First-principles data

* Zr<sub>2</sub>FeCo<sub>3</sub> (P6<sub>3</sub>/mmc): r2SCAN shear elastic modulus 56.6 GPa, elastic modulus (E) 151 GPa, Poisson ratio (ν) 0.33, theoretical density 8.08 g/cm3, B 152 GPa, Ranganathan–Ostoja-Starzewski anisotropy index 0.27
* La<sub>2</sub>RuAl<sub>3</sub> (P6<sub>3</sub>/mmc): r2SCAN shear elastic modulus 47.8 GPa, elastic modulus (E) 120 GPa, Poisson ratio (ν) 0.26, theoretical density 6.02 g/cm3, B 81.0 GPa, Ranganathan–Ostoja-Starzewski anisotropy index 0.29
* Sc<sub>9</sub>Al<sub>3</sub>O<sub>2</sub> (P-3m1): r2SCAN shear elastic modulus 57.9 GPa, elastic modulus (E) 143 GPa, Poisson ratio (ν) 0.24, theoretical density 3.36 g/cm3, B 91.4 GPa, Ranganathan–Ostoja-Starzewski anisotropy index 0.41
* Au<sub>2</sub>P<sub>3</sub> (C2/m): r2SCAN shear elastic modulus 35.6 GPa, elastic modulus (E) 95.0 GPa, Poisson ratio (ν) 0.33, theoretical density 8.42 g/cm3, B 89.4 GPa, Ranganathan–Ostoja-Starzewski anisotropy index 2.0
* KAgO (I4/mmm): r2SCAN shear elastic modulus 14.0 GPa, elastic modulus (E) 36.9 GPa, Poisson ratio (ν) 0.32, theoretical density 4.11 g/cm3, B 33.3 GPa, Ranganathan–Ostoja-Starzewski anisotropy index 0.98; vs experimental value: KAgO (tetragonal, I-4): density = 4.04 g/cm³ (X-ray density)
* CaLaAgTeSe<sub>2</sub> (Cmcm): r²SCAN+rVV10 shear elastic modulus 12.0 GPa, elastic modulus (E) 32.8 GPa, Poisson ratio (ν) 0.36, theoretical density 5.56 g/cm3, B 39.0 GPa, Ranganathan–Ostoja-Starzewski anisotropy index 14
* Ca3Ag4Si4 (Immm): r2SCAN shear elastic modulus 30.8 GPa, elastic modulus (E) 80.4 GPa, Poisson ratio (ν) 0.31, theoretical density 4.80 g/cm3, B 66.0 GPa, Ranganathan–Ostoja-Starzewski anisotropy index 0.46
* ZnGeSe<sub>2</sub> (R3m): r²SCAN+rVV10 shear elastic modulus 21.9 GPa, elastic modulus (E) 57.1 GPa, Poisson ratio (ν) 0.30, theoretical density 5.20 g/cm3, B 48.0 GPa, Ranganathan–Ostoja-Starzewski anisotropy index 0.17
* Co<sub>3</sub>Ni (P2<sub>1</sub>/m): r2SCAN shear elastic modulus 108 GPa, elastic modulus (E) 280 GPa, Poisson ratio (ν) 0.30, theoretical density 9.23 g/cm3, B 228 GPa, Ranganathan–Ostoja-Starzewski anisotropy index 0.16
* Ca<sub>2</sub>Rh<sub>3</sub>Si (R-3m): r2SCAN shear elastic modulus 56.1 GPa, elastic modulus (E) 147 GPa, Poisson ratio (ν) 0.31, theoretical density 6.76 g/cm3, B 129 GPa, Ranganathan–Ostoja-Starzewski anisotropy index 0.48
* PdGeTeO6 (P-31c): r2SCAN shear elastic modulus 73.5 GPa, elastic modulus (E) 190 GPa, Poisson ratio (ν) 0.29, theoretical density 6.50 g/cm3, B 140 GPa, Ranganathan–Ostoja-Starzewski anisotropy index 0.60
* Mg<sub>8</sub>InBi<sub>6</sub> (R-3): r²SCAN+rVV10 shear elastic modulus 16.1 GPa, elastic modulus (E) 42.7 GPa, Poisson ratio (ν) 0.32, theoretical density 6.13 g/cm3, B 40.5 GPa, Ranganathan–Ostoja-Starzewski anisotropy index 0.28
* Sr<sub>3</sub>Ag<sub>2</sub>In (P4/mmm): r2SCAN shear elastic modulus 16.4 GPa, elastic modulus (E) 41.8 GPa, Poisson ratio (ν) 0.28, theoretical density 5.33 g/cm3, B 31.0 GPa, Ranganathan–Ostoja-Starzewski anisotropy index 0.18
* ZnGa<sub>4</sub>Al<sub>7</sub> (P-3m1): r2SCAN shear elastic modulus 19.1 GPa, elastic modulus (E) 53.0 GPa, Poisson ratio (ν) 0.39, theoretical density 4.56 g/cm3, B 79.6 GPa, Ranganathan–Ostoja-Starzewski anisotropy index 0.20
* MgP<sub>2</sub> (Cmce): r2SCAN shear elastic modulus 44.3 GPa, elastic modulus (E) 109 GPa, Poisson ratio (ν) 0.23, theoretical density 2.54 g/cm3, B 67.3 GPa, Ranganathan–Ostoja-Starzewski anisotropy index 0.09
* Ba<sub>2</sub>PdInO<sub>6</sub> (Fm-3m): r2SCAN shear elastic modulus 77.2 GPa, elastic modulus (E) 197 GPa, Poisson ratio (ν) 0.27, theoretical density 7.06 g/cm3, B 144 GPa, Ranganathan–Ostoja-Starzewski anisotropy index 0.06
* Y<sub>2</sub>FeAlC (P4/mmm): r2SCAN shear elastic modulus 59.5 GPa, elastic modulus (E) 147 GPa, Poisson ratio (ν) 0.24, theoretical density 4.82 g/cm3, B 92.2 GPa, Ranganathan–Ostoja-Starzewski anisotropy index 1.3
* ZnHPO4·H2O (P-1): r²SCAN+rVV10 shear elastic modulus 23.6 GPa, elastic modulus (E) 62.1 GPa, Poisson ratio (ν) 0.32, theoretical density 3.18 g/cm3, B 56.3 GPa, Ranganathan–Ostoja-Starzewski anisotropy index 0.98
* MgTiPtCu (F-43m): r2SCAN shear elastic modulus 53.6 GPa, elastic modulus (E) 143 GPa, Poisson ratio (ν) 0.33, theoretical density 9.15 g/cm3, B 144 GPa, Ranganathan–Ostoja-Starzewski anisotropy index 1.8
* Zr<sub>2</sub>Te (C2/m): r2SCAN shear elastic modulus 33.0 GPa, elastic modulus (E) 89.4 GPa, Poisson ratio (ν) 0.35, theoretical density 7.34 g/cm3, B 101 GPa, Ranganathan–Ostoja-Starzewski anisotropy index 3.4
* SrO (P6<sub>3</sub>/mmc): r2SCAN shear elastic modulus 52.5 GPa, elastic modulus (E) 132 GPa, Poisson ratio (ν) 0.26, theoretical density 5.03 g/cm3, B 92.1 GPa, Ranganathan–Ostoja-Starzewski anisotropy index 0.12; vs experimental value: SrO (Fm-3m): shear modulus = 58.7 GPa, Poisson's ratio = 0.235 (isotropic average of measured elastic constants), bulk modulus = 89.28 GPa (298 K, isothermal); SrO (cubic, Fm-3m): Young's modulus = 143 GPa (polycrystal, 293 K, isotropic average from single-crystal data); SrO (rock salt, Fm-3m): density = 5.009 g/cm³ (polycrystal)
* InAuCa4N2 (Amm2, #38): r2SCAN shear elastic modulus 25.4 GPa, elastic modulus (E) 65.8 GPa, Poisson ratio (ν) 0.30, theoretical density 4.95 g/cm3, B 53.0 GPa, Ranganathan–Ostoja-Starzewski anisotropy index 1.4
* NaYP2O7 (P21): r2SCAN shear elastic modulus 25.5 GPa, elastic modulus (E) 62.0 GPa, Poisson ratio (ν) 0.22, theoretical density 3.10 g/cm3, B 30.8 GPa, Ranganathan–Ostoja-Starzewski anisotropy index 1.7
* V<sub>6</sub>AuSb (Pm-3): r2SCAN shear elastic modulus 79.4 GPa, elastic modulus (E) 199 GPa, Poisson ratio (ν) 0.25, theoretical density 8.56 g/cm3, B 134 GPa, Ranganathan–Ostoja-Starzewski anisotropy index 0.26
* Ni3Pt4Al (I4/mmm): r2SCAN shear elastic modulus 91.9 GPa, elastic modulus (E) 242 GPa, Poisson ratio (ν) 0.32, theoretical density 15.3 g/cm3, B 222 GPa, Ranganathan–Ostoja-Starzewski anisotropy index 0.63
* Mg<sub>2</sub>CoCr<sub>3</sub>S<sub>8</sub> (R-3m): r2SCAN shear elastic modulus 37.2 GPa, elastic modulus (E) 98.2 GPa, Poisson ratio (ν) 0.32, theoretical density 3.37 g/cm3, B 91.3 GPa, Ranganathan–Ostoja-Starzewski anisotropy index 0.71
* Ba<sub>3</sub>MnMo<sub>2</sub>O<sub>9</sub> (C2): r²SCAN+U shear elastic modulus 70.5 GPa, elastic modulus (E) 179 GPa, Poisson ratio (ν) 0.27, theoretical density 6.43 g/cm3, B 132 GPa, Ranganathan–Ostoja-Starzewski anisotropy index 0.06
* C<sub>24</sub>H<sub>23</sub>BrO<sub>3</sub> (P1): r²SCAN+rVV10 shear elastic modulus 4.1 GPa, elastic modulus (E) 11.0 GPa, Poisson ratio (ν) 0.34, theoretical density 1.50 g/cm3, B 11.2 GPa, Ranganathan–Ostoja-Starzewski anisotropy index 2.8
* SiO<sub>2</sub> (P2<sub>1</sub>/c): r2SCAN shear elastic modulus 21.8 GPa, elastic modulus (E) 42.4 GPa, Poisson ratio (ν) -0.03, theoretical density 2.34 g/cm3, B 12.3 GPa, Ranganathan–Ostoja-Starzewski anisotropy index 2.9; vs experimental value: SiO2 (amorphous): Young's modulus = 73 GPa (bulk), bulk modulus = 38 GPa (293 K); SiO2 (amorphous, vitreous silica): shear modulus = 31.3 GPa (298 K, under 100 ppm water); SiO2 (amorphous, vitreous): Poisson's ratio = 0.17 (298 K); SiO2 (hexagonal quartz-like): density = 2.65 g/cm³
* body-centered tetragonal ZnO: r2SCAN shear elastic modulus 34.3 GPa, elastic modulus (E) 95.0 GPa, Poisson ratio (ν) 0.38, theoretical density 5.47 g/cm3, B 133 GPa, Ranganathan–Ostoja-Starzewski anisotropy index 0.43; vs experimental value: ZnO (P63mc): shear modulus = 45.6 GPa (polycrystal, 298 K, density 5700 kg/m3, read from graph), Young's modulus = 120 GPa (303 K), Poisson's ratio = 0.345 (isotropic average of measured elastic constants); ZnO (wurtzite, P63mc): bulk modulus = 144 GPa (single crystal, average computed from measured stiffnesses); ZnO (zincite, P63mc): density = 5.675 g/cm³ (at STP)
* HgInPSe (R3m): r²SCAN+rVV10 shear elastic modulus 22.8 GPa, elastic modulus (E) 61.0 GPa, Poisson ratio (ν) 0.34, theoretical density 6.54 g/cm3, B 61.5 GPa, Ranganathan–Ostoja-Starzewski anisotropy index 0.99
* Na<sub>2</sub>HPO<sub>4</sub> (P2<sub>1</sub>/c): r2SCAN shear elastic modulus 27.4 GPa, elastic modulus (E) 69.3 GPa, Poisson ratio (ν) 0.27, theoretical density 2.61 g/cm3, B 48.3 GPa, Ranganathan–Ostoja-Starzewski anisotropy index 0.41; vs experimental value: Na2HPO4 (nahpolite, P21/m): density = 2.58 g/cm³